Formula; Symmetry; System; Method; Remark; Volume [Å³ per atom]; observed
Ti4ZnInN2; P-6m2, No. 187; uniaxial [1-100] strain of -2%; PBEsol; -; 13; -
HfCl2; R3m, No. 160; -; BEEF-vdW; -; 22; -
B4As3N; P-43m, No. 215; -; PBEsol0; -; 11; -
Ta5WLi4; Cmmm, No. 65; -; PBEsol; -; 17; -
ordered BaSe0.25Te0.75; Pmmm, No. 47; (001) biaxial strain, ε = -1.6%; r²SCAN; -; 41; -
ordered Sr0.5Ca0.5Br2; P2/m, No. 10; -; LDA; -; 31; -
ordered CdSe0.5Te0.5; P3m1, No. 156; -; r²SCAN; -; 32; -
Sc2SbSe; R-3m, No. 166; -; PET-OMat-S (machine-learned potential); -; 23; -
Au2AgSi; R-3m, No. 166; -; MACE-MPA-0 (machine-learned potential); doubtful: it relaxed to a cell whose proportions differ from the given one's by over 8%; 18; -
CsYS2; R-3m, No. 166; -; MACE-MPA-0+D3(BJ) (machine-learned potential); -; 28; -
RbPt2Se3; R-3m, No. 166; -; HSE06; -; 28; -
RuPdCuGa; Pmmm, No. 47; -; PET-OMAD-S (machine-learned potential); -; 13; -
Mg2Hg4Se5Te; P3m1; -; HISS; -; 29; -
MgSc3Mn2; P4/mmm, No. 123; -; PBEsol; -; 18; -
RbLi2PBr6; R-3; -; PET-OMAD-S (machine-learned potential); -; 31; -
BaPdSb; P-6m2; -; PBEsol; -; 29; -
LiAg3Sr4As4; I-42m, No. 121; -; HSE06; -; 24; -
K2BaSnI6; R3; -0.8% uniaxial strain along [11-20]; MACE-MPA-0 (machine-learned potential); -; 51; -
TiNb2N3; Cm, No. 8; -; r²SCAN; -; 10; -
Ge4Sn2SiC; Pm; -; PBEsol; -; 22; -
Mg3CdZn2S6; P3m1, No. 156; -; PBEsol; -; 22; -
C6H4ClNO2; P1; at 3 GPa; r²SCAN+D3(BJ); -; 9; C6H4ClNO2 (P1) at ambient pressure: volume = 11.08 Å³/atom (90 K, diffraction)
CsK2Cu3As2; R-3m; -; TM; -; 25; -
Sc3VO4Br4; Fmm2, No. 42; -; r²SCAN+D3(BJ); -; 20; -
NbRh2Zn; Fmmm, No. 69; -; PET-MAD-S 1.6 (machine-learned potential); doubtful: it relaxed to a cell whose proportions differ from the given one's by over 8%; 15; -
Zr2TiNbN4; P3m1; -; PET-OMat-S (machine-learned potential); -; 11; -
ordered In0.75Ga0.25P0.75Sb0.25; R3m, No. 160; uniaxial [1-100] strain of +1.5%; PET-OMat-S (machine-learned potential); -; 27; -
ordered Mg4.5Cd0.5In; P-3m1, No. 164; -; MACE-MPA-0 (machine-learned potential); -; 23; -
rhombohedral Sb; -; -; r²SCAN; -; 32; volume = 29.99 Å³/atom (78 K, diffraction)
ordered In0.5Ga0.25Al0.25P; Cm, No. 8; (100) biaxial strain, ε = -2.4%; LDA; -; 22; -
TeSeO4; Ima2, No. 46; -; r²SCAN+D4; -; 15; TeSeO4 (P1): volume = 15.14 Å³/atom (diffraction)
Ir4Mg4AlB; C2/m, No. 12; -; PET-OMAD-S (machine-learned potential); -; 16; -